First-principles data

chalcopyrite copper aluminium disulphide [I4̄2d, no. 122] was studied in vdW-DF3-opt1, where its calculated band-gap energy equals 1.72 eV. When it is measured, the band gap is 3.55 eV (as the free exciton's energy, at 10 or 77 K, by photoluminescence, on a single crystal).
Al₄Ga₃Sb₇ [I4̄m2, no. 119] was studied in PBEsol, where its lowest Γ-point phonon frequency excluding acoustic modes (imaginary reported as negative) equals 35.45 cm^-1.
Within LDA, Cu₃Ti [Pmmn, no. 59] (-1.5% strain applied along the [100] axis) is found to have a DOS near EF (about ±0.2 eV) of 0.649 states/eV per atom, a strain energy per atom of 2.173 meV per atom and a uniaxial stress (+ tensile, − compressive) of -3.901 GPa.
GeP₂ (germanium diphosphide) [Pa3̄, no. 205] was studied in optB88-vdW, where its atomic volume equals 19.1 Å³ per atom.
InB3N4 [P-43m] was studied in LDA, where its reciprocal of the direction-averaged inverse hole effective mass equals 0.982 mₑ.
AgBaSn [P6₃/mmc, no. 194] was studied in r²SCAN+SOC, where its C33 equals 44.07 GPa, its C44 equals 16.56 GPa, its VRH Poisson's ratio equals 0.340, its longitudinal sound velocity vl (polycrystalline) equals 3.081 km s⁻¹, its transverse elastic wave velocity in the polycrystal equals 1.517 km s⁻¹ and its Debye temperature derived from elastic moduli equals 158.2 K.
Within PBEsol, Al₅AsNP₃ [Imm2, no. 44] is found to have a formation energy per atom of -0.57 eV per atom.
Within AFQMC, AlN (aluminium nitride) [P6₃/mmc, no. 194] is found to have an E_coh per atom of 5.502 eV per atom. In the lab, AlN (P63mc) shows a cohesive energy of 5.76 eV per atom (heats of formation).